Simulation summary

formula  space group  case  lab value  functional  remark  ρ(300 K) [μΩ cm]
Cu  Fm-3m  at 4 GPa  Cu (fcc, Fm-3m) at ambient pressure: resistivity 1.67 μΩ cm (293 K)  DFT (r2SCAN)  -  1.6
HfTaN2  P-6m2  -  -  DFT (PBEsol)  -  21.5
YAl2  Fd-3m  -  -  DFT (PBEsol)  -  35.6
hexagonal tantalum diboride  -  ε_[11-20] = -1.2%, uniaxial  unstrained TaB2 (P6/mmm): resistivity 14 μΩ cm  DFT (PBEsol)  -  9.3
face-centered cubic iridium  -  +5.4% [001]/[110] shear strain  unstrained Ir (Fm-3m): resistivity 5.1 μΩ cm (295 K, residual resistivity subtracted)  DFT (PBEsol)  -  4.8
trigonal Ti2TaC3  P-3m1, no. 164  -  -  DFT (PBEsol)  -  15.4
tetragonal ZrHfN2  P4/mmm, no. 123  -  -  DFT (PBEsol)  -  11.1
fcc titanium  -  -  Ti (hcp, P63/mmc): resistivity 43 μΩ cm (273 K)  DFT (r2SCAN)  -  39.8
trigonal InAg2Au  P-3m1, no. 164  -  -  DFT (PBEsol)  -  6.1
hexagonal Hf2InC (hafnium indium carbide)  P63/mmc, no. 194  cell parameters taken from Ti2InC  unstrained Hf2InC (211 MAX phase, P63/mmc): resistivity 55 μΩ cm (300 K)  DFT (PBEsol)  -  9.8
alpha-aluminum  -  -  resistivity 2.8 μΩ cm (293 K)  DFT (PBEsol)  -  2.3
B1 scandium arsenide  -  -  resistivity 219 μΩ cm (powder, 300 K, four-lead)  DFT (PBEsol)  -  14.1
AlRu  P63/mmc  on the lattice of AlCu  unstrained AlRu (Pm-3m): resistivity 14.3 μΩ cm (polycrystal, 300 K, van der Pauw)  DFT (PBEsol)  -  9.4
trigonal Al2Ni  P-3m1, no. 164  -  -  DFT (PBEsol)  -  7.2
D022 tantalum trialuminide  I4/mmm, no. 139  under an applied pressure of 9 GPa  TaAl3 (I4/mmm) at ambient pressure: resistivity 141.9 μΩ cm  DFT (r2SCAN)  doubtful  17.8
MoW2  I4/mmm  on the lattice of NbW2  -  DFT (PBEsol)  -  6.5
PdTe2  P-3m1  at 1 GPa  PdTe2 (CdI2 type, P-3m1) at ambient pressure: resistivity 60 μΩ cm (ceramic, 300 K, electrical resistivity)  DFT (PBEsol)  doubtful: the k-mesh, or the interpolation on it, may be too coarse  16.9
NaTl-type ZnLi  -  -  -  DFT (PBEsol)  -  7.3
rock-salt TiC  Fm-3m  +2.4% biaxial strain in the (001) plane, other dimensions held  unstrained TiC (Fm-3m): resistivity 70 μΩ cm (ceramic, 293 K)  DFT (r2SCAN)  -  15.1
hexagonal PtIr3  P-6m2, no. 187  -  -  DFT (PBEsol)  -  15.5
NaCdSi  P4/nmm  -  -  DFT (PBEsol)  -  16.6
D022 titanium trialuminide  -  uniaxial ε_[110] = +2%, ε⊥ = 0  TiAl3 (I4/mmm): resistivity 20 μΩ cm (film, approximate value)  DFT (PBEsol)  -  11.1
NiAs-type CuSn  P63/mmc, no. 194  under an applied pressure of 6 GPa  -  DFT (PBEsol)  -  4.7
CaF2-type cobalt disilicide  -  ε_[001] = -0.75%, uniaxial  unstrained CoSi2 (fluorite, Fm-3m): resistivity 15 μΩ cm (298 K, approximate)  DFT (r2SCAN)  -  8.9
trigonal Zr2TaC2N  P3m1, no. 156  cell parameters taken from HfZr2C2N  -  DFT (PBEsol)  -  39.4
tetragonal NbTi2CN2  I4/mmm, no. 139  cell parameters taken from Ti2HfCN2  -  DFT (PBEsol)  -  23.7
tetragonal NiCoGe2  P4/mmm, no. 123  cell parameters taken from CoNiSi2  -  DFT (PBEsol)  -  21.7
cubic Ag (silver)  Fm-3m, no. 225  (001) in-plane biaxial strain of -0.75%  unstrained Ag (Fm-3m): resistivity 1.6 μΩ cm (300 K)  DFT (PBEsol)  -  1.6
AlB2-type TiB2  P6/mmm  -  resistivity 6.6 μΩ cm (single crystal, 298 K, four-point ac impedance)  DFT (PBEsol)  doubtful  6.5
tetragonal Ru2AlTi  P4/mmm, no. 123  -  -  DFT (PBEsol)  -  15.0
tetragonal Al4Cu  I4/m, no. 87  -  -  DFT (PBEsol)  -  5.1
WC-type molybdenum monocarbide  -  ε_[11-20] = +1.5%, uniaxial  unstrained MoC (hexagonal): resistivity 50 μΩ cm  DFT (PBEsol)  -  7.9